With MACE-MPA-0 (machine-learned potential), we obtain for InCuO (space group P4322) (at 6 GPa) a volume of 16.2 Å³ per atom.
Calculations on ZnGeSi2P4 (space group No. 82) with PBEsol yield a volume of 19.1 Å³ per atom.
With PBEsol, we obtain for 4H-Au (space group No. 194) (under uniaxial strain of +1.5% in the [0001] direction) a volume of 17.4 Å³ per atom. In experiments on unstrained Au (Fm-3m), the volume is 16.96 Å³/atom (diffraction).
With PET-OMat-S (machine-learned potential), we obtain for WSiO4 (space group No. 123) (at 5 gigapascals) a volume of 9.2 Å³ per atom.
Calculations on YInSnMoS8 (space group No. 119) with LDA yield a volume of 24.1 Å³ per atom.
Calculations on the strontium lanthanum gold silicide SrLaAuSi3 (space group No. 38) with PET-MAD-S 1.6 (machine-learned potential) yield a volume of 23.0 Å³ per atom.
With SevenNet-0 (machine-learned potential), we obtain for Heusler TiCo2Sn (space group Fm-3m) a volume of 14.1 Å³ per atom. As measured, it has a volume of 13.96 Å³/atom (diffraction).
With LDA, we obtain for InScN2 (space group P3m1) (P3m1 order with 25% unlike pairs) a volume of 14.1 Å³ per atom.